DFT results

InAlSb2 in No. 115 was studied in GGA-PBE, where its volume equals 33.4 Å³/atom.

Within GGA-PBE, Cd4S3Te in No. 38 is found to have a longest distance from S to its first shell of neighbours of 2.636 Å.

AsAl3N4 in P-43m was studied in MACE-MPA-0 (machine-learned potential), where its volume equals 12.1 Å³/atom.

HfTiGe2 in No. 65 (+3% strain along the [010] axis, no transverse cell relaxation) was studied in GGA-PBE, where its mean distance to the nearest neighbour equals 2.665 Å, its shortest distance from Hf to its first shell of neighbours equals 2.759 Å and its longest distance from Hf to its first shell of neighbours equals 3.193 Å.

Hg2SSe in No. 156 was studied in r²SCAN, where its volume equals 27.9 Å³/atom.

Within GGA-PBEsol, nickel (Ni) in No. 225 is found to have an elastic constant C12 of 187.4 GPa, an elastic constant C44 of 151.6 GPa, a largest spin moment on one atom of 0.662 μB, a Poisson's ratio (Hill average) of 0.297, a longitudinal speed of sound in a polycrystal of 6.348 km/s and a transverse speed of sound in a polycrystal of 3.413 km/s. In the lab, Ni (Fm-3m) shows a C12 of 150.8 GPa (fcc, 0 K), a C44 of 125 GPa (fcc), an ordered moment of 0.62 μB (for Ni, neutron scattering), a Poisson's ratio of 0.31 (293 K), a longitudinal speed of sound of 5608 m/s (293 K, unmagnetized, soft) and a transverse speed of sound of 2960 m/s, or 2.96 km/s (from measured elastic properties).

ZrSi2O6 in No. 21 (under biaxial strain of +3.6% in the (001) plane) was studied in rigid-ion Morse (force field), where its volume equals 18.0 Å³/atom.

Within GGA-PBEsol, W3Ta3Co7 in No. 160 is found to have a density of states within about 0.4 eV of the Fermi level of 1.153 states/eV per atom.

CdMg4O5 in No. 119 (under biaxial strain of -2.4% in the (001) plane) was studied in SCAN, where its mean electron effective mass equals 0.42 m_e.

CaMgHf2P4 in No. 123 ([110]–[001] shear strain: +6.75%) was studied in LAK, where its computed band gap equals 0.00 eV.

cubic gallium(III) antimonide was studied in PBE0, where its computed band gap equals 1.77 eV. In the lab, it shows a band gap of 0.67 eV (zincblende, 300 K).

TiCo in No. 221 was studied in LDA, where its density of states within about 0.2 eV of the Fermi level equals 1.386 states/eV per atom, its mean Fermi velocity equals 3.140 10⁵ m/s and its largest spin moment on one atom equals 0.000 μB.

Within PBE+D3(BJ), nickel hexathiohypodiphosphate (NiPS3) in No. 12 ([100]–[010] shear strain: +6.75%) is found to have a net magnetic moment of 0.00 μB/atom.

Within HSE06@PBE, PbTeO3 in P21/m (-2% uniaxial strain along [010]) is found to have a computed smallest direct gap of 3.476 eV.

Ga5AlP6 in No. 156 (under biaxial strain of -0.5% in the (0001) plane) was studied in HSE06@PBE, where its computed smallest direct gap equals 2.233 eV.

Mo2SSe3 in P-6m2 (-0.5% biaxial strain in the (0001) plane) was studied in HSE06@PBE, where its computed smallest direct gap equals 1.573 eV.

L10 TiGa (uniaxial strain ∥ [001]: +2.4%) was studied in MACE-MPA-0 (machine-learned potential) (remark: without LO-TO splitting), where its highest zone-center phonon frequency equals 231 cm-1.

B2 iron monoaluminide (under biaxial strain of -2% in the (001) plane) was studied in GGA-PBEsol, where its density of states within about 0.2 eV of the Fermi level equals 1.112 states/eV per atom, its mean Fermi velocity equals 3.016 10⁵ m/s, its spin polarisation near the Fermi level equals -76.33 % and its largest spin moment on one atom equals 0.754 μB. When unstrained FeAl (Pm-3m) is measured, the ordered moment is 0 μB (for Fe).

Within optB88-vdW, Sb3GaAs4 in No. 156 (at 1 GPa) is found to have a computed band gap of 0.00 eV.

Within PBE+D3(BJ), Mo3ReS4Se4 in No. 156 (at 2 GPa) is found to have a lattice constant a of 3.176 Å, a lattice constant c of 24.25 Å, a density of 7.198 g/cm³, a mean distance to the nearest neighbour of 2.443 Å, a shortest distance from Mo to its first shell of neighbours of 2.394 Å and a longest distance from Mo to its first shell of neighbours of 2.512 Å.

Within revPBE, Mg2ZnO3 in Immm (+1% biaxial strain in the (010) plane) is found to have a computed smallest direct gap of 3.086 eV.

Within PET-OMAD-S (machine-learned potential), Al5InN6 in P31m (-3% biaxial strain in the (0001) plane) (remark: without LO-TO splitting) is found to have a highest zone-center phonon frequency of 794 cm-1.

Ba2ZrPbO6 in No. 87 (under biaxial strain of +0.8% in the (001) plane) was studied in r²SCAN, where its energy relative to the unstrained cell equals 1.414 meV/atom and its mean in-plane stress, positive in tension equals 2.118 GPa.

Within GGA-PBE, NaGaTe2 in No. 140 (at 1 GPa) (remark: doubtful: the gap is so narrow that the bands may be inverted) is found to have a mean electron effective mass of 0.21 m_e.